Calculated properties

We ran PBE0@PBE on antifluorite Li₂Te and found that its calculated band gap is 3.81 eV.

We ran PBE0@PBE on PbSnO2 [P4mm] and found that its calculated band gap is 1.72 eV.

We ran DFT-PBE on 4H-SiC [P63mc] (at 12 GPa, started as P63mc (form 1)) and found that its calculated band gap is 2.24 eV. Experiment gives SiC (4H polytype, P63mc) at ambient pressure a band gap of 3.26 eV.

We ran TPSS on MoVTi₂N₂ [Imm2] (+2% uniaxial strain parallel to [010]) and found that its calculated band gap is 0.00 eV.

When Pt₃ZrSi₃Ge [Pm] (under biaxial strain of +2% in the (001) plane, other dimensions fixed) is calculated with DFT-PBEsol, the calculated band gap is 0.00 eV.

We ran PBE0 on GeHfO₃ [Amm2] (9 GPa) and found that its calculated band gap is 4.15 eV.

When SnSi₂CGe₂ [P3m1] is calculated with WC, the calculated band gap is 0.00 eV.

We ran DFT-PBEsol on B₃As₂Sb [P3m1] (under uniaxial strain of -2.4% in the [0001] direction, other dimensions fixed) and found that its calculated band gap is 0.64 eV.

When GeSSe [Cc] is calculated with DFT-PBEsol, the calculated band gap is 1.77 eV.

When Hf2WSiC4 [P3m1] (at 2 GPa) is calculated with DFT-r2SCAN, the calculated band gap is 0.00 eV.

We ran GW (G0W0@PBE) on BeS [Fm-3m] and found that its calculated band gap is 1.75 eV. Experimentally, BeS (F-43m) has a band gap of 5.5 eV.

When marcasite FeS₂ [Pnnm] is calculated with DFT-r2SCAN, the calculated band gap is 1.19 eV.